Calculated properties

PET-MAD-S 1.6+D3(BJ) (machine-learned potential) predicts that MgZnSe2 (P3m1) (P3m1 order with 12% unlike pairs) has a mean atomic volume of 24.1 A^3/atom.
DFT-PBEsol gives SSe2Sn6Te3 (C2/m) ((001) biaxial strain, ε∥ = +2%, ε⊥ = 0) a nearest-neighbor distance averaged over all atoms of 3.015 Å, a shortest bond length from Se to its first coordination sphere of 3.019 Å and a longest center-to-vertex distance in the Se coordination polyhedron of 3.025 Å.
r2SCAN+rVV10 gives tetragonal BiIO (P4/nmm) (remark: doubtful) a hole effective mass (harmonic mean over directions) of 0.629 m0.
DFT (r2SCAN) gives a sheet of ZrTiS2Se2 an ionization potential (IP) of 5.72 eV.
LAK gives C2GeSi3 (P3m1) a DOS within ~0.4 eV of EF of 0.203 states/eV per atom.
PBE+D3(BJ) gives In4Te2SeS (P3m1) an E_form of -0.37 eV atom⁻¹.
DFT-PBEsol gives O4SiSn (F-43m) a shear modulus (VRH average) of 22.29 GPa, an E_VRH of 62.71 GPa, an elastic stiffness constant C11 of 126.9 GPa, an elastic stiffness constant C12 of 104.7 GPa and an elastic stiffness constant C44 of 35.48 GPa.
Experimentally, AuLaSb2 (P4/nmm) has a = 4.436, c = 10.432 Å (diffraction). DFT-PBEsol predicts that AuLaSb2 (P4/nmm) has a ρ_calc of 9.512 g/cm³, a nearest-neighbor distance averaged over all atoms of 3.009 Å, a lattice constant a of 4.419 Å, a unit-cell parameter c of 10.36 Å and an average Au-site bond length (8 nearest neighbors) of 2.982 Å.